Ag1 Al1 Co2 (space group P4/mmm, no. 123) by MACE-MPA-0 (machine-learned potential) → formation energy per atom 0.07 eV/atom
Al2 As2 Ga3 In1 Sb4 (space group P1, no. 1), ε_[010] = +1%, uniaxial by r2SCAN → cell volume per atom 28.0 Å³ per atom
Co1 Ni1 Si2 Zr2 (space group C2/m, no. 12), ε_[100] = +1.5%, uniaxial by HSE06 → density of electronic states g(E) within roughly 0.2 eV on either side of the Fermi level 0.381 states/eV per atom, E_strain 2.778 meV atom⁻¹, applied uniaxial stress (σ > 0 for tension) 4.050 GPa
Ca1 Mg1 O7 V2 (space group C2, no. 5) by PBEsol → formation energy per atom -2.71 eV/atom
C1 V2 W1 (space group Cmcm, no. 63) by r2SCAN → cell volume per atom 11.3 Å³ per atom
Mo5 Ti1 (space group Cmmm, no. 65) by SevenNet-l3i5 (machine-learned potential) → formation energy per atom -0.12 eV/atom
FePd3Ni4 (space group Immm) by EAM (force field) (remark: without LO-TO splitting) → top zone-centre optical mode 260 cm⁻¹
C18H12 (space group C2/c, no. 15) by rVV10 → formation energy per atom -0.10 eV/atom; vs observed: formation enthalpy = 145 kJ/mol, or 0.0502 eV/atom (298.15 K, combustion calorimetry)
K2AlH5 (space group P4/mmm) by PBEsol → elastic constant C13 11.23 GPa, elastic constant C33 68.00 GPa, elastic constant C44 17.05 GPa, Hill-averaged Poisson ratio 0.205, polycrystalline longitudinal sound velocity 5.306 km/s, transverse wave speed cT in a polycrystalline solid 3.231 km/s
Hf5S3Se6Te (space group P3m1) by N12 → density of electronic states g(E) within roughly 0.4 eV on either side of the Fermi level 0.181 states/eV per atom
P1 Si1 Ta1 (space group P4/nmm, no. 129) by r2SCAN → unit cell dimension a 3.426 Å, lattice constant c 7.715 Å, theoretical density 8.800 g/cm^3, average distance from each atom to its closest neighbor 2.552 Å
Br5 K2 S1 Ta1 (space group I4mm, no. 107) by HSE06 → theoretical density 3.920 g/cm^3, average distance from each atom to its closest neighbor 2.747 Å, unit cell dimension a 7.354 Å, lattice constant c 10.82 Å, K-site bond length averaged over the 12 nearest neighbours 3.730 Å